Calculated properties

Task: estimate the DFT (r2SCAN) result for Hf6Ga2C (#123) (with the lattice vectors of Ti6Ga2C).
Answer: lowest optical phonon at the zone centre (negative if imaginary) 99.69 cm⁻¹

Task: estimate the r2SCAN-L result for PbGe2Si2 (#44).
Answer: theoretical band gap 0.00 eV

Q: What does DFT-PBEsol give for RbTe (#55)?
A: The volume is 37.9 Å³ per atom.

Q: What does DFT (r2SCAN) give for SrCa3Ag (#221)?
A: The electron-phonon coupling constant λ is 0.191 and the electrons' mean free path at 300 K is 12.15 nm.

Task: estimate the HSEsol result for CsSbN (#12).
Answer: theoretical band gap 0.00 eV

Task: estimate the r2SCAN+rVV10 result for PtSeBr2 (P21/m) (on the lattice of PtTeBr2).
Answer: mean distance to the nearest neighbour 2.483 Å and mean distance from the Se site to its 4 nearest neighbours 2.534 Å

Task: estimate the evGW0@PBEsol result for Rb3SbSe4 (#217).
Answer: theoretical smallest direct gap 3.578 eV

Q: What does hybrid DFT (HSE06) give for W2AgRh (#25)?
A: The bulk modulus is 266 GPa.

Q: What does DD-r2SCANH give for HfGeO4 (#65)?
A: The theoretical band gap is 4.21 eV.

Task: estimate the DD-PBE0 result for tetragonal LaVO4 (I41/amd).
Answer: theoretical band gap 5.16 eV
When LaVO4 (monoclinic monazite, P21/c) is measured, the band gap is 3.4 eV (powder, 300 K, diffuse reflectance).

Task: estimate the vdW-DF3-opt1 result for Mg4NiGa (#97).
Answer: density of states within about 0.2 eV of the Fermi level 0.383 states/eV per atom

Q: What does DFT-PBEsol give for BiNbO4 (#8) (remark: without LO-TO splitting)?
A: The top optical phonon is 732 cm⁻¹.
Experiment gives BiNbO4 (Pnna) a highest zone-centre phonon of 894 cm⁻¹ (powder, Raman scattering at room temperature).